{"formula": "zinc blende magnesium selenide", "observed": "MgSe (phase not stated): cohesive energy = 662 kJ/mol (heats of formation); MgSe (rock salt, Fm-3m): density = 4.21 g/cm³", "xc": "r²SCAN+rVV10", "density [g/cm³]": 3.29, "energy above the convex hull of competing phases [meV atom⁻¹]": 24, "cohesive energy (E_coh) [eV atom⁻¹]": 3.71}
{"formula": "Zn2CuNi2Si(110) slab", "sg": "P4/mmm, No. 123", "case": "nonmagnetic calculation", "xc": "DFT-PBEsol", "E_vac − EF [eV]": 4.80}
{"formula": "Ta2Ir2Ba3KO12", "sg": "Pn-3m, No. 224", "xc": "DFT-PBEsol", "calculated bandgap [eV]": 0.00}
{"formula": "Ga2Zr(10-13) slab", "sg": "P6_3/mmc, No. 194", "xc": "DFT (r2SCAN)", "specific surface energy [J/m^2]": 1.44}
{"formula": "Zn2Mo3N", "sg": "P4_132, No. 213", "xc": "DFT (r2SCAN)", "incompressibility [GPa]": 242}
{"formula": "NdSrSbS4", "sg": "Pnma, No. 62", "xc": "r²SCAN+rVV10", "mean atomic volume [A^3/atom]": 24.5}
{"formula": "NbTiO3(01-12) slab", "sg": "R-3, No. 148", "xc": "DFT (r2SCAN)", "specific surface energy [J/m^2]": 1.25}
{"formula": "PtMo2W6Ta8C8N7", "sg": "P-6m2, No. 187", "xc": "DFT (r2SCAN)", "ΔHf [eV atom⁻¹]": -0.69}
{"formula": "Nb2TaC2(01-15) slab", "sg": "R-3m, No. 166", "xc": "DFT (r2SCAN)", "remark": "on (01−15), next to Nb", "r2SCAN E_act for H2O_ads dissociation [eV]": 0.28, "dissociative chemisorption energy of H2O with fragments on neighbouring sites at the r²SCAN level [eV]": -2.37, "energy of the H2O dissociation transition state with the r2SCAN functional [eV]": -0.5}
{"formula": "AlHf2N MAX phase(20-21) slab", "xc": "DFT (r2SCAN)", "specific surface energy [J/m^2]": 1.87}
{"formula": "PbPt24Ni7", "sg": "Pm-3m, No. 221", "xc": "DFT (r2SCAN)", "density [g/cm³]": 18.66, "energy above the convex hull of competing phases [meV atom⁻¹]": 36, "cohesive energy (E_coh) [eV atom⁻¹]": 5.44, "DOS(EF) [per eV per atom]": 0.98}
{"formula": "In2SiO5", "sg": "P-1, No. 2", "xc": "hybrid DFT (HSE06)", "calculated bandgap [eV]": 4.17}
{"formula": "CdCa2As2", "sg": "Cmc2_1, No. 36", "observed": "band gap = 1.0 eV (UV/vis absorption)", "xc": "hybrid DFT (HSE06)", "calculated Eg (direct) [eV]": 1.57}
{"formula": "Be2Y2SiO7", "sg": "P2_1, No. 4", "xc": "hybrid DFT (HSE06)", "calculated Eg (direct) [eV]": 6.51}
{"formula": "TlAl7Cr7SnSb8O48", "sg": "C2", "xc": "r²SCAN+U", "incompressibility [GPa]": 226}
{"formula": "KIn(CO3)(OH)2", "sg": "Cmcm, No. 63", "xc": "r²SCAN+rVV10", "magnetization M [Bohr magnetons per atom]": 0.00}
{"formula": "MgCs7Te5F23", "sg": "P-1, No. 2", "xc": "hybrid DFT (HSE06)", "calculated bandgap [eV]": 2.81}
{"formula": "indium(I) iodide (InI)", "sg": "Cmcm, No. 63", "xc": "r²SCAN+rVV10", "incompressibility [GPa]": 19}
{"formula": "In2Mo2TiC2", "sg": "P3m1, No. 156", "xc": "DFT (r2SCAN)", "incompressibility [GPa]": 151}
{"formula": "Zr2CO(100) slab", "sg": "Fd-3m, No. 227", "xc": "DFT (r2SCAN)", "E_vac − EF [eV]": 2.19}
{"formula": "Ta6KSe8", "sg": "P-3, No. 147", "xc": "DFT (r2SCAN)", "magnetization M [Bohr magnetons per atom]": 0.00}
{"formula": "CuInAs2O4BrF", "sg": "P-1", "xc": "r²SCAN+rVV10", "mean atomic volume [A^3/atom]": 16.6}
{"formula": "hafnium germanate (HfGeO4)", "sg": "I4_1md, No. 109", "xc": "DFT (r2SCAN)", "shallow-acceptor binding energy (hydrogenic effective-mass model) [meV]": 50.9, "aB* of a hydrogen-like acceptor [Å]": 4.5, "hydrogenic donor ionization energy ED [meV]": 6.1, "effective donor Bohr radius aD [Å]": 36.1, "effective static dielectric constant seen by a point charge": 33.0}
{"formula": "Cr3Bi2O12", "sg": "C2/c, No. 15", "xc": "r²SCAN+rVV10", "ΔHf [eV atom⁻¹]": -1.70}
{"formula": "Al7LiO2N6", "sg": "Pbam, No. 55", "xc": "DFT (r2SCAN)", "shear modulus G [GPa]": 106, "Young's modulus [GPa]": 263}
{"formula": "arsenic tritelluride (As2Te3)", "sg": "P2_1/c, No. 14", "xc": "r²SCAN+rVV10", "shear modulus G [GPa]": 13, "Young's modulus [GPa]": 31}
{"formula": "La7Ti8Sb8AsO48", "sg": "P1", "case": "(10-1) surface", "xc": "DFT (r2SCAN)", "specific surface energy [J/m^2]": 0.94}
{"formula": "ThLa2(031) slab", "sg": "Immm, No. 71", "xc": "r²SCAN+rVV10", "specific surface energy [J/m^2]": 0.98}
{"formula": "Tl3Pd5", "sg": "Pmma, No. 51", "case": "neutral Pd vacancy (V(Pd)), at the Pd-rich extreme", "xc": "DFT (r2SCAN)", "formation energy E_f [eV]": 0.25}
{"formula": "Hg2Ta3C2", "sg": "R-3m, No. 166", "xc": "DFT (r2SCAN)", "ΔHf [eV atom⁻¹]": -0.38}
{"formula": "lithium triniobate (LiNb3O8)", "sg": "P-42_1m, No. 113", "xc": "DFT (r2SCAN)", "ΔHf [eV atom⁻¹]": -2.85}
{"formula": "W2Mg2Li2O9", "sg": "P3c1, No. 158", "case": "pair: Li Mg", "xc": "a learned potential", "ML-potential energy change for the most favourable interchange of two atoms (ML-relaxed cells, not DFT-relaxed) [eV]": -0.25, "MLIP energy of the most stable alternative ordering relative to the crystal (smallest cells, or any cell if clearly below the crystal, relaxed with the MLIP but not DFT) [meV atom⁻¹]": -7}